α-germanium telluride (+1.2% strain applied along the [0001] axis) was studied in PBE (remark: without LO-TO splitting), where its highest Γ-point phonon frequency equals 144 1/cm. In the lab, unstrained GeTe (rhombohedral, R3m) shows a highest zone-centre phonon of 122 cm⁻¹ (A1 mode, Raman). TiTa2Si6 in C222 was studied in PET-OMat-S (machine-learned potential), where its ΔH_f equals -0.5 eV/atom. Within LDA, alpha-Sn in Fd-3m is found to have a Poisson's ratio (Hill) of 0.280, a calculated Vickers hardness (empirical relation) of 3.568 GPa, a v_L (polycrystal) of 3.668 km s⁻¹, an aggregate shear-wave velocity V_S of 2.028 km s⁻¹ and a Debye temperature from elastic wave velocities of 207.0 K. As measured, Sn (Fd-3m) has a Debye temperature of 210 K (gray). As measured, Sn (I41/amd) has a Vickers hardness of 5 kgf/mm², or 0.049 GPa and a transverse speed of sound of 1.67 km/s (polycrystal, 295 K). As measured, Sn (tetragonal, I41/amd) has a Poisson's ratio of 0.33 (298 K). As measured, Sn (white, I41/amd) has a longitudinal speed of sound of 3.3 km/s (298 K). Within PBEsol, Mg5Zn2O7 in C2/m is found to have a hole effective mass (harmonic mean over directions) of 1.570 m₀. Within r²SCAN+D3(BJ), trigonal As1 Be2 I1 in P3m1 is found to have an electron effective mass m* of 0.40 m₀. trigonal ordered Mg0.5Zn0.5S0.25Se0.75 in P3m1 (under biaxial strain of +1% in the (0001) plane) was studied in PBEsol (remark: without LO-TO splitting), where its highest Γ-point phonon frequency equals 332 1/cm. Within PET-MAD-S 1.6 (machine-learned potential), a two-dimensional structure of ordered Hf0.5Zr0.5Se2 (uniaxial ε = +2% along the shortest lattice translation) is found to have a strain energy of 3.133 meV per atom and a uniaxial stress as force per unit width (positive for tension) of 1.216 N/m. rhombohedral Ge5 Si9 in R3m (under biaxial strain of -1.5% in the (10-10) plane) was studied in PBE, where its strain energy equals 5.551 meV per atom and its direction-averaged in-plane stress σ_ip (positive for tension) equals -2.812 GPa. Mn2SnO5 in Cmcm was studied in PBE+U, where its magnetic moment equals 0.0 Bohr magnetons per atom. monoclinic ordered Hf0.5Ti0.5MoO4 in P2/m (uniaxial ε_[001] = +1.5%, ε_⊥ = 0) was studied in r2SCAN, where its mean nearest-neighbour (NN) spacing equals 2.014 Å, its shortest O–neighbor distance in the first coordination shell equals 1.989 Å and its longest O–neighbour distance in the first coordination sphere equals 2.111 Å. Within GFN1-xTB (tight binding), cubic ordered Ge0.125Si0.875 in P-43m (-1% strain applied along the [111] axis) (remark: without LO-TO splitting) is found to have a highest Γ-point phonon frequency of 447 1/cm. Ni4Sb3S5 in R3 was studied in MACE-MPA-0 (machine-learned potential), where its volume equals 17 Å³/atom. A two-dimensional structure of S1 Se1 Zr1 was studied in PBEsol, where its electron effective mass m* equals 0.39 m₀. Within PW91, hexagonal Fe5 Y1 in P6/mmm (biaxially strained by -3% in the (0001) plane, cell otherwise fixed) is found to have a magnetic moment of 1.4 Bohr magnetons per atom. rhombohedral Al1 Bi2 O6 Ti1 in R3 was studied in MACE-MPA-0 (machine-learned potential), where its volume equals 12 Å³/atom. rhombohedral KIO3 in R3m (started as R3) was studied in SevenNet-0 (machine-learned potential), where its ΔH_f equals -1.0 eV/atom. As measured, KIO3 (P1) has a formation enthalpy of -508.4 kJ/mol, or -1.054 eV/atom (298 K). Within PET-OMAD-S (machine-learned potential), tetragonal Bi1 Sb1 Sn1 Te4 in I-4m2 is found to have a volume of 33 Å³/atom. Within PBE, Ge7Si in Cmm2 (+2% biaxial strain in the (001) plane, other dimensions held) is found to have a strain energy of 8.798 meV per atom and a direction-averaged in-plane stress σ_ip (positive for tension) of 2.872 GPa. Within PET-OMAD-S (machine-learned potential), tetragonal ordered GaAs0.8Sb0.2 in I-4m2 is found to have a bulk modulus K of 59 GPa. orthorhombic tridymite (silica) in C222_1 (under biaxial strain of -0.8% in the (100) plane) was studied in Vashishta (force field), where its volume equals 14 Å³/atom. When unstrained SiO2 (C2221) is measured, the volume is 15.08 Å³/atom (diffraction). rhombohedral Ba2 Cl1 P1 in R-3m (uniaxial ε_[11-20] = +1.6%, ε_⊥ = 0) was studied in WC, where its computed minimum direct band gap equals 1.070 eV. Within PBE, pyrochlore bismuth stannate is found to have a computed band-gap energy of 2.7 eV. Experimentally, Bi2Sn2O7 (phase not stated) has an optical gap of 2.75 eV (Tauc plot, hydrothermal powder, UV-vis diffuse reflectance). tetragonal ordered SrTi0.5Hf0.5O3 in P4/mmm was studied in optB88-vdW, where its volume equals 13 Å³/atom. Within HSE06@PBE, monoclinic ordered Hf0.5Zr0.5O2 in P2_1/m is found to have a computed band-gap energy of 6.2 eV. Within r2SCAN, alpha-Ga2O3 in R-3c (+2% uniaxial strain along [0001], other dimensions held) is found to have a hole effective mass (harmonic mean over directions) of 1.320 m₀, a strain energy of 4.294 meV per atom and a tension-positive uniaxial stress of 7.233 GPa. Within LDA, Mn3SnO in R-3m is found to have an electronic DOS in a window of about ±0.4 eV centered on the Fermi energy of 0.911 states/eV per atom and a largest single-site spin moment (m_max) of 2.780 μB. NbN in Fm-3m (at 10 GPa) was studied in optB88-vdW, where its electronic DOS in a window of about ±0.2 eV centered on the Fermi energy equals 0.449 states/eV per atom and its average v_F equals 8.670 10⁵ m/s. Within PBEsol, orthorhombic yttrium niobate in Cmmm is found to have a volume of 13 Å³/atom. Experimentally, YNbO4 (C2/c) has a volume of 12.36 Å³/atom (diffraction). Within PBEsol, alpha-silicon nitride in P31c (+1.5% strain applied along the [1-100] axis) is found to have a unit-cell edge length a of 7.852 Å, a lattice constant c of 5.619 Å, a crystallographic density D_x of 3.136 g/cm3, a mean nearest-neighbour (NN) spacing of 1.735 Å, a shortest N–neighbor distance in the first coordination shell of 1.727 Å and a longest N–neighbour distance in the first coordination sphere of 1.757 Å. In experiments on unstrained Si3N4 (hexagonal, P31c), a = 7.748, c = 5.618 Å (298 K, hexagonal form with the longer c axis). In experiments on unstrained Si3N4 (trigonal, P31c), the density is 3.17 g/cm³. Within LDA, Cs2AgYF6 in Fm-3m is found to have a volume of 18 Å³/atom. Within PBE+D3(BJ), monoclinic ordered In0.5Ga0.5As in Pm is found to have a ΔH_f of -0.2 eV/atom. cubic H6 Na2 Pt1 in Fm-3m (biaxially strained by +3% in the (001) plane, cell otherwise fixed) was studied in GW (G0W0 from PBE), where its computed band-gap energy equals 5.8 eV.